At the PBE level, Co3NiSi8 (R-3m) (+1% biaxial strain in the (0001) plane) shows an a of 3.832 Å, a lattice parameter c of 36.99 Å, a density of 4.875 g/cc, a ⟨dNN⟩ of 2.307 Å, a shortest bond length from Si to its first coordination sphere of 2.277 Å and a longest Si–neighbour distance in the first coordination sphere of 2.723 Å.

At the PBE+D3(BJ) level, GeMgN₂ (P3m1) (-2.25% biaxial strain in the (0001) plane) shows a computed direct band gap of 0.421 eV. Measurements on GeMgN2 (Pna21) find a band gap of 4.28 eV (film, optical transmittance).

According to PBEsol, ZrTaTi2Si4 (Pmmm) has a mean density of states in a window of roughly ±0.2 eV centred on EF of 0.528 states/eV per atom.

At the r²SCAN+D3(BJ) level, InScSe₃ (P3m1) shows a CBM effective mass of 0.71 m_0.

At the PET-MAD-S 1.6 (machine-learned potential) level, Si₈Ti₃Zr (Amm2) (+0.75% uniaxial strain along [100]) shows an E_strained − E_unstrained of 0.557 meV atom⁻¹ and a uniaxial normal stress (compression negative) of 1.619 GPa.

According to EAM (force field), Fe₂PdPt (P4/mmm) (-3% biaxial strain in the (100) plane) has a cell volume per atom of 12.7 Å³/atom.

According to PBE+U, CdFe4O7 (C2/c) has a maximum site-projected spin moment of 4.200 μ_B.

At the PET-OMat-S (machine-learned potential) level, GaInO₃ (Cm) (+1.5% uniaxial strain along [010]) shows an E_strained − E_unstrained of 1.536 meV atom⁻¹ and a uniaxial normal stress (compression negative) of 2.505 GPa.

According to PBEsol, HfMoN₂ (P6̄m2) has a lowest optical-branch frequency at the BZ center (negative for an imaginary mode) of 156.2 cm-1.

At the PBE level, rhombohedral BiFeO₃ shows a computed Eg of 1.03 eV.

At the PBEsol level, RhRu₂ (Cmcm) (-1% biaxial strain in the (100) plane) shows a cell volume per atom of 13.2 Å³/atom.

According to r2SCAN, B2 RhTi (Pm3̄m) has a mean density of states in a window of roughly ±0.2 eV centred on EF of 1.365 states/eV per atom and an average vF of 3.600 10⁵ m/s.

At the PBEsol level, BrCsI₂Sn perovskite (P4/mmm) (-0.75% uniaxial strain along [100]) shows a cell volume per atom of 43.7 Å³/atom.

According to PET-OMat-S (machine-learned potential), L12 LaTl3 (Pm-3m) has a G_Hill of 18.69 GPa, a modulus of elasticity (Hill average) of 49.01 GPa, a c11 of 60.75 GPa, a c12 of 34.57 GPa, a c44 of 23.72 GPa and a Poisson's ratio (Voigt–Reuss–Hill average) of 0.311.

At the vdW-DF2 level, RhTe₂ (P3̄m1) (on the lattice of NiTe2) shows a mean density of states in a window of roughly ±0.2 eV centred on EF of 0.674 states/eV per atom and an average vF of 4.998 10⁵ m/s.

At the PBEsol level, GeSb₄Te₄ (P3̄m1) shows a computed Eg of 0.00 eV.

According to HSE06, Al₂BaHfO₆ (P4/mmm) has a computed direct band gap of 4.063 eV.

According to r2SCAN, L12 AuNi₃ has a computed Eg of 0.00 eV.

According to rev-vdW-DF2, Al₂B₄N₅P (P3m1) has a ΔHf of -0.43 eV atom⁻¹.

At the r²SCAN+rVV10 level, SiGeO4 (Cmmm) shows a computed direct band gap of 3.590 eV.

According to PBE, Cu₂Se₄SnZn (I4̄2m) (+0.5% biaxial strain in the (100) plane) (remark: without LO-TO splitting) has a maximum zone-center phonon frequency (no LO-TO splitting) of 212 cm-1. As measured, unstrained Cu2Se4SnZn (I-4) has a highest zone-centre phonon of 236 cm⁻¹ (powder, Raman).

At the PBE level, BiO₄Sb (Cmmm) (+2.4% uniaxial strain along [010], other dimensions held) shows a computed direct band gap of 1.864 eV.

According to rev-vdW-DF2, Pb2Ge2S3Se3 (C2/m) has a ΔHf of -0.25 eV atom⁻¹.

At the LDA level, Li2VCrO4 (C2/m) shows a maximum site-projected spin moment of 2.128 μ_B.

At the SevenNet-0 (machine-learned potential) level, AlGaP₂ (R3m) shows a G_Hill of 29.34 GPa, a modulus of elasticity (Hill average) of 78.17 GPa, a c11 of 121.2 GPa, a c12 of 58.54 GPa, a c13 of 53.08 GPa and a c33 of 126.4 GPa.

According to WC, NiCu2Al (F-43m) has a lowest optical-branch frequency at the BZ center (negative for an imaginary mode) of 191.3 cm-1.

At the PBE level, AlBInN₃ (Cm) shows a density of 4.930 g/cc, a ⟨dNN⟩ of 1.722 Å, an a of 12.52 Å, a lattice constant b of 3.025 Å, a lattice parameter c of 7.151 Å and a conventional unit cell angle β of 104.5 degrees.

At the revTPSS level, Bi₂GaHgZn (P2/m) shows a mean density of states in a window of roughly ±0.2 eV centred on EF of 0.439 states/eV per atom.

At the r2SCAN level, B₇CCrV (Pm) (+0.75% biaxial strain in the (001) plane) shows a mean density of states in a window of roughly ±0.2 eV centred on EF of 0.114 states/eV per atom.

According to PBE, O₄RuW (Cmmm) (-1% biaxial strain in the (010) plane) has a longest O–neighbour distance in the first coordination sphere of 2.027 Å and a strain perpendicular to the (010) plane of 0.400 %.

At the PBEsol level, moganite (O₂Si) (C2/c) (-1% uniaxial strain along [001]) shows a cell volume per atom of 12.9 Å³/atom. In the lab, unstrained O2Si (C2/c) shows a volume of 12.67 Å³/atom (298 K, diffraction).

According to vdW-DF, B4 MgO (-1.5% biaxial strain in the (11-20) plane) has an E_strained − E_unstrained of 2.689 meV atom⁻¹ and an average in-plane stress (tensile positive) of -2.201 GPa.